{"formula": "Fe2PdNi5", "sg": "Pbam, #55", "case": "-1% (001) biaxial strain", "xc": "N12", "net moment [μB/atom]": 1.10}
{"formula": "MnCoNbSi2", "sg": "I-4m2, #119", "xc": "DFT (r2SCAN)", "remark": "not the ground state", "net moment [μB/atom]": 0.93}
{"formula": "plutonium diselenide", "sg": "P4/nmm, #129", "case": "+1.5% (001) biaxial strain", "xc": "DFT-PBEsol", "net moment [μB/atom]": 1.64}
{"formula": "UBiTe", "sg": "P4/nmm, #129", "case": "biaxially strained by +3% in the (001) plane, cell otherwise fixed", "xc": "HISS", "net moment [μB/atom]": 0.99, "measured": "unstrained UBiTe (P4/nmm): saturation moment per atom 0.7333 μB (single crystal, along c, 2 K, VSM magnetisation against field)"}
{"formula": "MnFe14Si", "sg": "Cmmm, #65", "case": "+2.25% strain along the [100] axis, no transverse cell relaxation", "xc": "DFT (r2SCAN)", "net moment [μB/atom]": 2.30}
{"formula": "MoFe2Pt3", "sg": "P4/mmm, #123", "case": "-0.8% (001) biaxial strain", "xc": "DFT (r2SCAN)", "net moment [μB/atom]": 1.22}
{"formula": "Pd2NiIn", "sg": "P4/mmm, #123", "xc": "r²SCAN+SOC", "net moment [μB/atom]": 0.17}
{"formula": "Y2CoNi3Si4", "sg": "P-4m2, #115", "case": "+1% (100) biaxial strain", "xc": "DFT-PBEsol", "net moment [μB/atom]": 0.05}
{"formula": "TaNbMn2Ni4", "sg": "P4/mmm, #123", "case": "uniaxial strain ε = -1% along [001]", "xc": "DFT-PBEsol", "net moment [μB/atom]": 0.57}
{"formula": "PuAl3", "sg": "Pm-3m", "case": "+1.5% biaxial strain in the (001) plane", "xc": "DFT-PBEsol", "net moment [μB/atom]": 0.00}
{"formula": "CoCuO4", "sg": "I41md", "xc": "DFT-PBEsol", "net moment [μB/atom]": 0.31}
{"formula": "CoPdAu2In", "sg": "P3m1, #156", "case": "uniaxial strain ε = +2% along [0001]", "xc": "vdW-DF-C09", "net moment [μB/atom]": 0.00}
{"formula": "Co5Pd3", "sg": "R3m, #160", "xc": "DFT-PBEsol", "net moment [μB/atom]": 1.22}
{"formula": "SmIn2O4Cl", "sg": "P4/mmm", "case": "on the lattice of SmBi2O4Cl", "xc": "DFT (r2SCAN)", "net moment [μB/atom]": 0.62}
{"formula": "NpRh2Ge2", "sg": "I4/mmm, #139", "case": "uniaxial strain ε = +4.5% along [001]", "xc": "hybrid DFT (HSE06)", "net moment [μB/atom]": 0.85}
{"formula": "Mn2NbVO8", "sg": "P2/m, #10", "xc": "DFT-PBEsol", "net moment [μB/atom]": 0.55}